Calculated properties

Compound & Space group & System & Theory & Volume [Å³ per atom] & experimental value \\
\hline
hexagonal AgZr₃Hf₃Sb₂ & No. 189 & - & mBEEF & 21.4 & - \\
orthorhombic scandium(III) selenide (Sc₂Se₃) & No. 70 & - & DFT (PBEsol) & 23.2 & - \\
orthorhombic PdHf₅ & No. 65 & -0.5% strain applied along the [100] axis & DFT (PBEsol) & 19.9 & - \\
ZrPdSi & Pnma & at 6 GPa & hybrid DFT (HSE06) & 15.8 & - \\
monoclinic C₂H₉N₁₁O₈ & No. 15 & - & PET-OMAD-S+D3(BJ) (machine-learned potential) & 8.9 & volume = 9.28 Å³/atom (150 K, diffraction) \\
rhombohedral SnSrS₂ & No. 166 & - & DFT (PBEsol) & 25.6 & - \\
rhombohedral Al₂In₆Sb₃As₅ & No. 160 & - & DFT (r2SCAN) & 29.5 & - \\
orthorhombic NiPt₂Ti₃Si₃ & No. 44 & - & DFT (PBEsol) & 15.8 & - \\
hexagonal Co₇Ti & No. 187 & - & MACE-MPA-0 (machine-learned potential) & 11.3 & - \\
monoclinic Sn₂Au₂Ag₂SrBaSe₈ & No. 3 & (001) biaxial strain, ε = -1% & DFT (r2SCAN) & 28.5 & - \\
tetragonal Zn₃MgSe₄ & No. 115 & - & PET-OMat-S (machine-learned potential) & 24.4 & - \\
SrB2PbO6 & R-3 & - & MACE-MPA-0 (machine-learned potential) & 13.1 & - \\
triclinic scandium tantalate (ScTaO₄) & No. 1 & - & MACE-MPA-0+D3(BJ) (machine-learned potential) & 11.8 & - \\
monoclinic FeRuBi₂O₆ & No. 8 & - & MACE-MPA-0 (machine-learned potential) & 13.6 & - \\
CuAlF6 & R-3 & - & DFT (PBEsol) & 10.8 & - \\
rhombohedral ZnMg₄Te₅ & No. 166 & - & DFT (PBEsol) & 25.2 & - \\
tetragonal Rh₂CrCa & No. 123 & - & DFT (LDA) & 15.2 & - \\
cubic PtRhMnMg & No. 216 & - & r2SCAN+rVV10 & 14.5 & - \\
Rh3Co4Pt & Pmm2 & - & DFT (PBEsol) & 12.4 & - \\
tetragonal Sn₄PtNiFe₂Nb₄ & No. 82 & - & DFT (PBEsol) & 17.9 & - \\
Pt2Ti3Al5 & P4/mmm & - & DFT (PBEsol) & 15.2 & - \\
hexagonal GaInS₃ & No. 169 & -1.5% strain applied along the [0001] axis & hybrid DFT (HSE06) & 24.0 & - \\
SrCd6ZnAg3 & Amm2 & at 4 GPa & r2SCAN+D3(BJ)-ATM & 20.5 & - \\
SrH2S2 & P-3m1 & - & vdW-DF & 23.2 & - \\